[r2SCAN+D3(BJ)] Pt3TiS8 (P-3m1, #164): lattice constant a = 3.517 Å, lattice constant c = 21.22 Å
[DFT-r2SCAN] calcium tellurate (CaTeO4) (Pbcn, #60), zinc at the calcium position, 1 in 8: lattice constant a = 5.157 Å, lattice constant b = 12.59 Å, lattice constant c = 5.003 Å, mean distance from the doped site to its 6 nearest neighbours = 2.244 Å, change in volume per atom = -2.270 %
[DFT-r2SCAN] Mo2AsP (P-6m2, #187): lattice constant a = 3.283 Å, lattice constant c = 6.533 Å
[DFT-r2SCAN] Mo17NbC9 (Cm, #8): lattice constant a = 10.89 Å, lattice constant b = 9.046 Å, lattice constant c = 7.056 Å
[DFT-r2SCAN] CdZn2S3 (Imm2): lattice constant a = 3.899 Å, lattice constant b = 11.77 Å, lattice constant c = 5.576 Å
[DFT-r2SCAN] Al2In5Sb7 (Imm2, #44): lattice constant a = 4.564 Å, lattice constant b = 31.90 Å, lattice constant c = 6.430 Å
[DFT-r2SCAN] Y8As4P3S (R-3m, #166): lattice constant a = 8.110 Å, lattice constant c = 19.86 Å
[DFT-r2SCAN] L12 AgPt3, iron at the silver position, 1 in 8: lattice constant a = 3.958 Å, mean distance from the doped site to its 12 nearest neighbours = 2.752 Å, change in volume per atom = -0.745 %
[DFT-r2SCAN] Co3MoTi4 (P4/mmm, #123), scandium at the titanium position (next to 4 Co, 4 Mo and 6 Ti), 1 in 16: lattice constant a = 3.039 Å, lattice constant c = 11.89 Å, mean distance from the doped site to its 14 nearest neighbours = 2.858 Å, change in volume per atom = 0.915 %
[DFT-r2SCAN] Mo8Ta (I4/mmm, #139): lattice constant a = 9.500 Å, lattice constant c = 3.167 Å
[DFT-r2SCAN] Ta2ThO7 (C2/m, #12), nitrogen at the oxygen position (site 1 of 7), 1 in 28: lattice constant a = 15.52 Å, lattice constant b = 3.907 Å, lattice constant c = 8.354 Å, mean distance from the doped site to its 2 nearest neighbours = 2.013 Å, change in volume per atom = 0.739 %
[DFT-PBEsol] CaSrN4 (C2, #5), barium at the strontium position, 1 in 4: lattice constant a = 6.451 Å, lattice constant b = 4.043 Å, lattice constant c = 6.659 Å, mean distance from the doped site to its 10 nearest neighbours = 2.781 Å, change in volume per atom = 2.808 %
[r2SCAN+D3(BJ)] bismuth disulfide (BiS2) (C2/m, #12): lattice constant a = 15.79 Å, lattice constant b = 4.021 Å, lattice constant c = 11.41 Å
[r2SCAN+D3(BJ)] Sn2S3Se (P3m1, #156), iodine at the sulfur position (site 1 of 3), 1 in 12: lattice constant a = 3.736 Å, lattice constant c = 12.37 Å, mean distance from the doped site to its 3 nearest neighbours = 3.013 Å, change in volume per atom = 4.542 %
[r2SCAN+rVV10] Mo3NbSSe7 (P3m1, #156): lattice constant a = 3.327 Å, lattice constant c = 25.92 Å
[DFT-HSE06] AlIn3As4 (Cm, #8), titanium at the aluminum position (site 2 of 2), 1 in 6: lattice constant a = 7.361 Å, lattice constant b = 4.256 Å, lattice constant c = 27.80 Å, mean distance from the doped site to its 4 nearest neighbours = 2.586 Å, change in volume per atom = 0.404 %
[DFT-r2SCAN] Al3Ga7 (C2/m, #12): lattice constant a = 15.25 Å, lattice constant b = 3.946 Å, lattice constant c = 5.859 Å, density = 5.555 g/cm³, mean distance to the nearest neighbour = 2.801 Å, β of the conventional cell = 105.2 °
[HSE06+D3] TiZr2S6 (C2/m, #12): lattice constant a = 13.42 Å, lattice constant b = 3.576 Å, lattice constant c = 8.603 Å, density = 3.547 g/cm³, mean distance to the nearest neighbour = 2.476 Å, β of the conventional cell = 106.5 °
[DFT-r2SCAN] Ga2AlN3 (P-4m2), C substituting for N (site 1 of 3), 1 in 24: lattice constant a = 3.149 Å, lattice constant c = 13.44 Å, mean distance from the doped site to its 4 nearest neighbours = 1.969 Å, change in volume per atom = 0.477 %
[DFT-r2SCAN] two-layer pseudowollastonite (CaSiO3) (C2/c), Lu substituting for Ca (site 2 of 2), 1 in 6: lattice constant a = 11.79 Å, lattice constant b = 6.812 Å, lattice constant c = 10.51 Å, mean distance from the doped site to its 8 nearest neighbours = 2.402 Å, change in volume per atom = -0.528 %
[DFT-r2SCAN] Co2NiAgAl4 (C2/m), Ir substituting for Co, 1 in 8: lattice constant a = 6.050 Å, lattice constant b = 12.02 Å, lattice constant c = 2.801 Å, mean distance from the doped site to its 14 nearest neighbours = 2.717 Å, change in volume per atom = 1.306 %
[DFT-r2SCAN] CoFe2Ge (F-43m, #216): lattice constant a = 5.693 Å; vs lab value: a = 5.78 Å (polycrystal, 295 K, X-ray diffraction)
[DFT-HSE06] cinnabar-type mercury telluride, calcium at the mercury position, 8.33% Ca: lattice constant a = 4.662 Å, lattice constant c = 10.53 Å, mean distance from the doped site to its 2 nearest neighbours = 3.085 Å, change in volume per atom = 1.221 %
[DFT-r2SCAN] Ti3Zn (Pm-3m): lattice constant a = 4.002 Å, density = 5.413 g/cm³, mean distance to the nearest neighbour = 2.830 Å, mean distance from Zn to its 12 nearest neighbours = 2.830 Å
[DFT-r2SCAN] Ni9CoFe2 (P4/mmm, #123), manganese at the cobalt position, 1 in 4: lattice constant a = 3.516 Å, lattice constant c = 10.51 Å, mean distance from the doped site to its 12 nearest neighbours = 2.506 Å, change in volume per atom = 0.496 %
[DFT-r2SCAN] Sr2Pd3InGe4 (C222), Si substituting for Ge (site 2 of 3), 1 in 12: lattice constant a = 6.168 Å, lattice constant b = 6.195 Å, lattice constant c = 10.77 Å, mean distance from the doped site to its 4 nearest neighbours = 2.455 Å, change in volume per atom = -0.550 %
[DFT-r2SCAN] AlGaPdRu (Pmmm, #47), cadmium at the gallium position, 1 in 8: lattice constant a = 3.103 Å, lattice constant b = 4.225 Å, lattice constant c = 4.227 Å, mean distance from the doped site to its 8 nearest neighbours = 2.696 Å, change in volume per atom = 1.292 %
[DFT-r2SCAN] SnAl3Sr2 (R-3m, #166): lattice constant a = 5.803 Å, lattice constant c = 15.26 Å
[DFT-r2SCAN] NiRhCa2Ge2 (P-4m2, #115), platinum at the rhodium position, 1 in 4: lattice constant a = 4.199 Å, lattice constant c = 6.745 Å, mean distance from the doped site to its 4 nearest neighbours = 2.515 Å, change in volume per atom = 0.659 %
[DFT-r2SCAN] Ag3Sr7 (P63mc, #186), lithium at the silver position, 8.33% Li: lattice constant a = 11.34 Å, lattice constant c = 7.374 Å, mean distance from the doped site to its 6 nearest neighbours = 3.474 Å, change in volume per atom = 1.161 %
[DFT-PBEsol] triclinic strontium magnesium molybdate: lattice constant a = 5.533 Å, lattice constant b = 5.533 Å, lattice constant c = 5.575 Å; vs lab value: a = 5.569 Å (neutron powder diffraction, on the paper's own axes)
[DFT-r2SCAN] Al5Ni2CoRu2 (P4/mmm, #123): lattice constant a = 2.947 Å, lattice constant c = 14.22 Å, density = 6.903 g/cm³, mean distance to the nearest neighbour = 2.509 Å, shortest distance between two atoms = 2.481 Å